Simulation summary

Crystal, Space group, Case, Functional, Remark, Result, measured
SrBiAsO6, #149, "(0001) biaxial strain, ε = +2.4%", DFT-r2SCAN, -, volume 14.6 Å^3/atom, -
CaAg2GeSi, #107, -, DFT (LDA), -, volume 18.6 Å^3/atom, -
FeCo2AlC, P4/mmm, +1% biaxial strain in the (100) plane, DFT-HSE06, -, average DOS within approximately ±0.2 eV of the Fermi level 0.076 states/eV per atom; spin polarization near EF 47.93 %; maximum site-projected spin moment 2.619 μ_B, -
Nb5Ga, P2/m, -, DFT-r2SCAN, -, average DOS within approximately ±0.2 eV of the Fermi level 0.845 states/eV per atom, -
Se2Br, #12, -, rVV10, -, volume 28.2 Å^3/atom, -
Mg-Y-Sc-Ir compound Mg4YSc3Ir2, #38, -, DFT-r2SCAN, doubtful: two programs disagree under PBEsol, lattice parameter c 21.32 Å, -
ordered In0.25Al0.75As, #215, -, DFT-r2SCAN, -, volume 24.1 Å^3/atom, -
AlSCl, #156, +0.5% [1-100] uniaxial strain, PET-OMAD-S+D3(BJ) (machine-learned potential), without LO-TO splitting, ω_max(Γ) 571 cm⁻¹, -
FeAuNi, I4mm, -, DFT-HSE06, -, calculated energy band gap 0.00 eV, -
ordered BiSI0.75Cl0.25, #156, -, HSEsol, doubtful: it includes the strain energy of another functional's geometry, excess enthalpy over a mechanical mixture of P3m1 BiSCl and P3m1 BiSI 0.308 meV per atom, -
silver cadmium tin telluride Ag2CdSnTe4, #121, -, SCAN+rVV10, -, E_form -0.17 eV atom⁻¹, -
ordered Hf0.5Ti0.5Au, #99, at 10 GPa, DFT-HSE06, -, volume 17.1 Å^3/atom, -
Sr-Au-Zn-Ga compound SrAu2ZnGa, #119, -, DFT-r2SCAN, -, ρ × λ parallel to the c axis 29.55 10⁻¹⁶ Ω m², -
TiAu5, P-62m, -, DFT-r2SCAN, "doubtful: the average over energy may be far from the value at the Fermi level itself, and can even change the other way", average DOS within approximately ±0.2 eV of the Fermi level 0.645 states/eV per atom, -
Be2GeTiP4, I-4, -, DFT (LDA), doubtful: it includes the strain energy of another functional's geometry, E_form -0.26 eV atom⁻¹, -
Ti-Pt compound Ti2Pt3, #12, -, DFT-PBEsol, -, calculated energy band gap 0.00 eV, -
ordered KAuSe0.25S0.75, #6, -, DFT-PBEsol, -, calculated energy band gap 1.93 eV, -
cadmium cobalt phosphide CdCo2P2, #139, "(100) biaxial strain, ε = -0.75%", optB88-vdW, -, volume 13.6 Å^3/atom, -
ZrInSb2, Amm2, -, DFT (LDA), -, average DOS within approximately ±0.2 eV of the Fermi level 0.331 states/eV per atom; Fermi velocity averaged over the Fermi surface 6.798 10⁵ m/s, -
zirconium ruthenium iron silicide ZrRuFeSi, #216, -, DFT-r2SCAN, -, hole effective mass (harmonic mean over directions) 0.283 m0, -
ZrSi2CGe2, Imm2, -1.5% biaxial strain in the (100) plane, DFT-PBEsol, without LO-TO splitting, ω_max(Γ) 816 cm⁻¹, -
Rb2ThPbSeS3, Pm, -, DFT-r2SCAN, -, volume 31.2 Å^3/atom, -
SnGeSi, #44, -, PET-OMat-S (machine-learned potential), doubtful, E_form 0.33 eV atom⁻¹, -
magnesium zinc oxide Mg2ZnO3, #139, +1.2% [110] uniaxial strain, AM05, -, "strain energy 0.877 meV per atom; σ (uniaxial, tension positive) 2.430 GPa", -
lanthanum silver oxide La2Ag2O5, #12, "(100) biaxial strain, ε = -3%", DFT-HSE06, doubtful, strain energy 19.54 meV per atom, -
Sc-Zn-Al compound Sc4Zn3Al, #166, -, PET-MAD-S 1.6 (machine-learned potential), -, volume 18.8 Å^3/atom, -
Pt (platinum), -, +2% [001] uniaxial strain, OFR2, -, volume 15.2 Å^3/atom, unstrained Pt (Fm-3m): volume = 15.09 Å³/atom (diffraction)
Hf-Zr-Rh-Ga compound HfZr2Rh6Ga3, #71, at 2.5 GPa, optB88-vdW, -, average DOS within approximately ±0.4 eV of the Fermi level 0.309 states/eV per atom, -
KN3 (potassium azide), #166, -, DFT (LDA), -, E_form -0.59 eV atom⁻¹, KN3 (I4/mcm): formation enthalpy = -0.33 kcal/mol
cobalt platinum silicide CoPtSi4, #123, at 3 GPa, DFT-r2SCAN, -, "average DOS within approximately ±0.2 eV of the Fermi level 0.205 states/eV per atom; direction-averaged Drude plasma frequency 5.144 eV; in-plane Drude plasma frequency 5.366 eV; c-axis Drude plasma frequency 4.669 eV; bulk resistivity × MFP, directional mean 16.37 10⁻¹⁶ Ω m²; ρ0λ within the basal plane 15.62 10⁻¹⁶ Ω m²", -
rubidium yttrium iodide Rb3YI6, #148, -, DFT (LDA), -, E_form -1.93 eV atom⁻¹, -
Zr-Ir-Pt-Ni compound ZrIrPtNi, #47, -, DFT-HSE06, without LO-TO splitting, ω_max(Γ) 222 cm⁻¹, -